Task: estimate the GGA-PBEsol result for tetragonal Au$_2$AgZn (space group P4mm, no. 99).
Answer: resistivity at 300 K 6.4 μΩ cm

Q: What does HSE give for monoclinic Na$_4$AuBr$_2$Cl (space group P2/m, no. 10)?
A: The calculated band gap is 2.94 eV.

Q: What does HISS+SOC give for orthorhombic SrLaAgSSe$_2$ (space group Cmcm, no. 63)?
A: The calculated band gap is 2.60 eV.

Task: estimate the optPBE-vdW result for tetragonal SrZn$_2$Al$_2$ (space group P4/mmm, no. 123) (remark: without LO-TO splitting).
Answer: highest zone-center phonon 259 cm-1

Q: What does r²SCAN+D4 give for monoclinic In$_3$AsS$_3$ (space group Cm, no. 8)?
A: The formation energy is -0.65 eV/atom.

Q: What does GGA-PBEsol give for cubic W$_7$Ir (space group Pm$\bar{3}$, no. 200)?
A: The resistivity at 300 K is 29.6 μΩ cm.

Q: What does GGA-PBEsol give for wurtzite InP (space group P63mc) (+4.5% shear strain between [11-20] and [0001]) (remark: without LO-TO splitting)?
A: The highest zone-center phonon is 328 cm-1.
When unstrained InP (zinc blende (B3), F-43m) is measured, the highest zone-centre phonon is 306.9 cm⁻¹ (confocal micro-Raman).

Q: What does r²SCAN give for HP-LaPdSn (+3% uniaxial strain along [11-20])?
A: The lowest optical phonon at the zone centre (negative if imaginary) is 67.37 cm⁻¹.

Task: estimate the GGA-PBEsol result for SrPtSi3 (space group I4mm) (remark: without LO-TO splitting).
Answer: highest zone-center phonon 369 cm-1

Q: What does SevenNet-l3i5 (machine-learned potential) give for Sr2TiRuO6 (space group I4/m) (at 10 GPa) (remark: without LO-TO splitting)?
A: The highest zone-center phonon is 815 cm-1.

Task: estimate the HSE result for monoclinic As$_3$AlN$_3$Sb (space group Cm, no. 8).
Answer: formation energy 0.35 eV/atom

Q: What does evGW0@PBEsol give for InGa2AlP4 (space group Pmm2)?
A: The calculated band gap is 2.13 eV.